At the r²SCAN+SOC level, a neutral Tl vacancy defect (Vac$_{\mathrm{Tl}}$) in a sheet of RuTlOCl$_{4}$ (calculated in a cell of 28 atoms) shows a workfunction of 6.9 eV. At the r2SCAN level, a neutral Te-on-Hg antisite defect (Te$_{\mathrm{Hg}}$) (site 5 of 5) in CdHg$_{5}$STe$_{5}$ in Cm (pure-element reservoirs, 36-atom supercell) shows a formation enthalpy of 1.6 eV. At the rVV10 level, a two-dimensional (2D) nanosheet of CdClI in P2$_{1}$/m (N = 2 layers) shows a cleaving energy of 0.2 J m-2. At the SevenNet-l3i5 (machine-learned potential) level, the TaAgS$_{2}$ (10$\bar{1}$0) surface in P6$_{3}$/mmc (d$_{slab}$ = 5.7 Å) shows a surface formation energy of 0.9 J m-2. According to PBEsol, Ir2RhS8 in P-1 has a density of states within about 0.4 eV of the Fermi energy of 0.353 states/eV per atom and an enthalpy of mixing ΔH$_{mix}$ from the R$\bar{3}$ end members Ir$_{3}$S$_{8}$ and Rh$_{3}$S$_{8}$ of 1.063 meV per atom. According to MACE-MPA-0 (machine-learned potential), a Ni atom occupying a Cu lattice site (Ni$_{\mathrm{Cu}}$) in HfPt$_{6}$Cu in P4/mmm (site fraction 1/4) has a substitutional energy of 0.3 eV. At the LDA level, the (010) surface of MoCoNi2Si5 in Imm2 (7.6 Å film) (remark: doubtful: it includes the strain energy of another functional's geometry) shows a surface formation energy of 2.0 J m-2. At the N12 level, BaSr$_{2}$Au$_{6}$ in P6/mmm (remark: doubtful) shows a density of states within about 0.2 eV of the Fermi energy of 0.275 states/eV per atom. At the r2SCAN level, RhPb$_{2}$ in I4/mcm shows a unit cell dimension a of 6.728 Å, a c-axis length of 5.876 Å, a density of 12.92 g/cc, an average distance from each atom to its closest neighbor of 2.909 Å and an average bond length from Pb to its 15 closest atoms of 3.362 Å. Measurements on it find a = 6.651 Å (CuAl2 type, X-ray diffraction). According to PBEsol, Nb$_{2}$FeNiSn$_{2}$ in I$\bar{4}$2d has a C33 of 304.8 GPa, a C44 of 69.28 GPa, a highest Gamma-point phonon wavenumber of the calculated cell of 289.9 cm⁻¹, a Poisson's ratio (Hill) of 0.293, a polycrystalline longitudinal sound velocity of 5.634 km/s and a polycrystalline shear wave velocity of 3.047 km/s. At the PBEsol level, the Ta$_{5}$NbMo$_{6}$ (001) surface in Immm (d$_{slab}$ = 20.3 Å) shows a workfunction of 4.7 eV. At the AM05 level, cubic antiperovskite Ba$_{3}$SnO shows a V/N of 32 Å³/atom. When it is measured, the volume is 32.34 Å³/atom (diffraction). At the r2SCAN level, V$_{2}$Ru$_{2}$Ga in Cmcm shows a V/N of 13 Å³/atom. According to r2SCAN, a Pd atom occupying a Cu lattice site (Pd$_{\mathrm{Cu}}$) (next to 12 Co, 3 Cu and 1 Nb) in TiNbCo$_{8}$Cu$_{2}$ in Cm (site fraction 1/6) (remark: doubtful) has a unit cell dimension a of 8.143 Å, a unit-cell parameter b of 4.695 Å, a c-axis length of 8.159 Å, an average distance from the impurity site to the 16 nearest atoms of 2.775 Å and a per-atom volume change ΔV/V$_{0}$ of 0.574 %. At the PBEsol level, neutral V(U) in orthorhombic Rh2 Si2 U1 in Fmmm (cell size N_atoms = 30) shows a density of states within about 0.4 eV of the Fermi energy of 1.405 states/eV per atom, a DOS spin polarization near E$_{F}$ of 5.55 %, a total magnetic moment per cell of 2.176 Bohr magnetons and a highest spin moment of any atom of 1.763 Bohr magnetons. At the MACE-MPA-0 (machine-learned potential) level, a neutral Co-on-Si antisite defect (Co$_{\mathrm{Si}}$) in Co$_{6}$BSi$_{2}$ in P$\bar{6}$2m (pure-element reservoirs, 27-atom supercell) shows a formation enthalpy of 1.6 eV.